First-principles data

At the rev-vdW-DF2 level, Hf3Te2S4 (P-3m1) shows a net magnetic moment μ of 0.0 Bohr magnetons per atom.

At the HSE06+D3 level, ordered In₀.₅Ga₀.₅Se₀.₅S₀.₅ (No. 164) shows a net magnetic moment μ of 0.0 Bohr magnetons per atom.

At the r2SCAN+U level, Cs7Cr2F11 (I4/mmm) shows a net magnetic moment μ of 0.0 Bohr magnetons per atom.

According to r²SCAN, NaMn₂AsS (No. 99) has a net magnetic moment μ of 0.0 Bohr magnetons per atom.

According to GGA-PBE, AgCl₃ (No. 113) has a net magnetic moment μ of 0.0 Bohr magnetons per atom.

At the vdW-DF3-opt2 level, InGeSe₃ (No. 162) shows a net magnetic moment μ of 0.0 Bohr magnetons per atom.

According to r²SCAN, tetragonal double perovskite Sr₂CdWO₆ (No. 87) has a net magnetic moment μ of 0.0 Bohr magnetons per atom.

According to r2SCAN+D4, P₃BrCl₁₄ (No. 87) has a net magnetic moment μ of 0.0 Bohr magnetons per atom.

At the r²SCAN level, EuZnIn (P63/mmc) shows a net magnetic moment μ of 2.4 Bohr magnetons per atom. As measured, EuZnIn (alloy, Imma) has a saturation moment per atom of 2.333 μB (in a saturating field, 5 K, magnetisation).

At the r²SCAN level, ScNbNi2Sn2 (P-4m2) shows a net magnetic moment μ of 0.0 Bohr magnetons per atom.

According to r²SCAN, ZnAlF₅ (No. 71) has a net magnetic moment μ of 0.0 Bohr magnetons per atom.

At the r²SCAN level, InO(OH) (No. 198) shows a net magnetic moment μ of 0.0 Bohr magnetons per atom.